DFT results

SevenNet-0 (machine-learned potential) predicts that a neutral N interstitial in beta-Ge3N4 (P63/m) (28-atom cell, Ge-rich) has a defect formation energy of 3.93 eV.
r2SCAN meta-GGA gives a neutral Mo vacancy (site 3 of 4) in Mo4S7Se (P3m1) (48-atom cell, from the pure elements) (remark: doubtful: it includes the strain energy of another functional's geometry) a defect formation energy of 5.93 eV.
r2SCAN meta-GGA predicts that HfTi$_{3}$CN$_{3}$ (#160) has a density of states within about 0.2 eV of the Fermi level of 0.349 states/eV per atom.
PBE+D3(BJ) predicts that a neutral Se vacancy (site 1 of 3) in Sn2SSe3 (P3m1) (24-atom cell) has a mean outward shift of the defect site's first shell of neighbours of 0.018 Å and a largest shift of a host atom of 0.619 Å.
MS2 predicts that an isolated sheet of WSSe (#160) (2 layers) has a calculated band gap of 1.14 eV. Experiment gives WSSe (R3m) an optical gap of 1.77 eV (film, 1 layer, 295 K, micro-photoluminescence peak).
WC predicts that Pd$_{3}$Pt$_{2}$ (100) (#12) (12.1 Å film) (remark: doubtful: it includes the strain energy of another functional's geometry) has a surface energy of 2.03 J/m².
HSE06 hybrid DFT gives GaIn$_{2}$PAs$_{2}$ (11-20) (#156) (6.3 Å film) an electron affinity of 4.33 eV.
vdW-DF gives a neutral Cl vacancy in KO3Cl phase II (R3m) (45-atom cell) a net spin moment of the cell of 1 μB and a largest spin moment on one atom of 0.377 μB.